Simulation summary

| crystal | symmetry | system | experiment | method | average volume per atom [Å^3/atom] |
|---|---|---|---|---|---|
| rhombohedral ordered Sc$_{0.5}$Al$_{0.5}$N | R$\bar{3}$m, No. 166 | +1.6% biaxial strain in the (0001) plane | - | DFT (LDA) | 9.7 |
| bcc molybdenum | - | at 15 GPa | Mo (Im-3m) at ambient pressure: volume = 15.59 Å³/atom (diffraction) | DFT-PBEsol | 14.6 |
| rutile WO2 | P42/mnm | - | WO2 (P21/c): volume = 11.09 Å³/atom (diffraction) | DFT-PBEsol | 11.0 |
| trigonal AlBNP | P3m1, No. 156 | +0.8% biaxial strain in the (0001) plane | - | PET-MAD-S 1.6 (machine-learned potential) | 11.6 |
| face-centered cubic gold | - | -2% biaxial strain in the (001) plane | unstrained Au (Fm-3m): volume = 16.96 Å³/atom (diffraction) | DFT-PBEsol | 16.9 |
| orthorhombic disilicon dinitride oxide (Si$_2$N$_2$O) | Cmc2$_1$, No. 36 | at 6 GPa | Si2N2O (Cmc21) at ambient pressure: volume = 11.82 Å³/atom (diffraction) | PET-OMat-S (machine-learned potential) | 11.5 |
| cubic MoVSi | F$\bar{4}$3m, No. 216 | - | - | PET-OMat-S (machine-learned potential) | 17.0 |
| Heusler InNi$_2$Zr | Fm$\bar{3}$m, No. 225 | - | - | SCAN | 15.2 |
| trigonal ordered ZnS$_{0.5}$Te$_{0.5}$ | P3m1, No. 156 | at 2 GPa | - | Stillinger-Weber (force field) | 23.8 |
| orthorhombic ordered Sr$_{0.5}$Ca$_{0.5}$Pd$_2$P$_2$ | Cmmm, No. 65 | - | - | DFT-PBEsol | 16.7 |
| zincblende zinc monosulfide | - | at 5 GPa | ZnS (F-43m) at ambient pressure: volume = 19.78 Å³/atom (diffraction) | DFT-PBEsol | 18.2 |
| trigonal AlAg | P3m1, No. 156 | - | AlAg (R-3m): volume = 17.18 Å³/atom (diffraction) | BLYP | 18.5 |
| B2PN | Pmc21 | - | - | PET-OMAD-S (machine-learned potential) | 8.6 |
| trigonal Hf$_2$TaC$_3$ | P$\bar{3}$m1, No. 164 | - | - | PET-OMat-S (machine-learned potential) | 12.0 |
| D022 vanadium trialuminide | I4/mmm, No. 139 | - | - | DFT-PBE | 14.7 |
| ilmenite-type sodium metaniobate | - | - | volume = 12.83 Å³/atom (diffraction) | PET-OMAD-S (machine-learned potential) | 12.9 |
| MgO | Fm-3m | - | volume = 9.34 Å³/atom (300 K, diffraction) | rev-vdW-DF2 | 9.5 |
| hexagonal Mo$_3$HfN$_4$ | P$\bar{6}$m2, No. 187 | - | - | DFT (LDA) | 10.0 |
| tetragonal Co$_2$RhTa | P4/mmm, No. 123 | - | - | PET-OMAD-S (machine-learned potential) | 12.5 |
| fluorite-type Ga$_2$Au | - | -1.5% uniaxial strain along [001] | unstrained Ga2Au (Fm-3m): volume = 18.57 Å³/atom (diffraction) | CHGNet 0.3.0 (machine-learned potential) | 19.9 |
| tetragonal GaTiY | P4/nmm, No. 129 | - | - | PET-OMat-S (machine-learned potential) | 21.8 |
| β-lanthanum metal | - | -2% biaxial strain in the (001) plane | unstrained La (Fm-3m): volume = 37.03 Å³/atom (diffraction) | DFT (r2SCAN) | 36.1 |
| PbFCl-type CaFCl | - | at 4 GPa | CaFCl (P4/nmm) at ambient pressure: volume = 17.23 Å³/atom (diffraction) | DFT-PBEsol | 15.7 |
| tetragonal Nb$_2$HfN$_3$ | I4/mmm, No. 139 | - | - | PET-OMAD-S (machine-learned potential) | 10.9 |